Crystal; Method; Average volume per atom [Å^3/atom]; expt.
rutile-type ruthenium(IV) oxide; DFT-PBEsol; 10.3; volume = 10.46 Å³/atom (diffraction)